DFT results

Formula & Symmetry & Method & Calculated bandgap [eV] & expt. \\
\hline
Ag1 La1 Si1 & P6₃mc, #186 & DFT-HSE06 & 0.0 & - \\
Ge1 O4 W1 & C2/c, #15 & DFT-HSE06 & 2.6 & - \\
Ga1 Nb1 & I4₁/amd, #141 & DFT-r2SCAN & 0.0 & - \\
Ba1 O3 Pb1 & Imma, #74 & DFT-r2SCAN & 0.3 & - \\
TlIrF6 & R-3m & DFT-HSE06 & 1.6 & - \\
Mg1 Ru1 Sn1 & Fdd2, #43 & DFT-HSE06 & 0.3 & - \\
Mn1 Ni1 O8 Se2 & P3̄m1, #164 & DFT-HSE06 & 4.1 & - \\
Rb2LiInP2 & Ibam & DFT-HSE06 & 1.9 & - \\
O6 Rh1 Ru1 Sn1 & P4₂nm, #102 & DFT-HSE06 & 1.2 & - \\
Fe1 O24 P6 Ti3 & R3, #146 & DFT-HSE06 & 0.7 & - \\
Zn4NiSe5 & P1 & DFT-HSE06 & 1.8 & - \\
F6 Sn1 U1 & P2/c, #13 & DFT-HSE06 & 3.3 & - \\
wurtzite ZnTe & P6₃mc, #186 & DFT-HSE06 & 2.4 & ZnTe (P63mc): band gap 2.3 eV (nanostructure, micro-photoluminescence of single nanowires at room temperature) \\
Cu1 La1 S3 Sn1 & P2₁/m, #11 & DFT-HSE06 & 2.1 & - \\
B6 Nb1 Ta2 Ti2 & Cmmm, #65 & DFT-r2SCAN & 0.0 & - \\
manganese cordierite Mn₂Al₄Si₅O₁₈ & - & DFT-HSE06 & 5.3 & - \\
Ag1 Li1 Te1 & F4̄3m, #216 & DFT-HSE06 & 1.1 & - \\
Bi3 Fe1 O6 & Cmc2₁, #36 & DFT-HSE06 & 3.1 & - \\
LiAc2RuO6 & C2/m & DFT-HSE06 & 2.5 & - \\
Li4ScPu3Se8 & R-3m & DFT-r2SCAN & 0.7 & - \\
As1 Hg1 P1 & R3m, #160 & GW (G₀W₀@r2SCAN) & 1.1 & - \\
Cl7 Cu5 & P1̄, #2 & DFT-HSE06 & 0.0 & - \\
B6 Ba1 Eu6 H2 O26 Si3 & P6mm, #183 & DFT-HSE06 & 3.3 & - \\
Sr2CoGaO5 & Cmc21 & DFT-HSE06 & 3.2 & - \\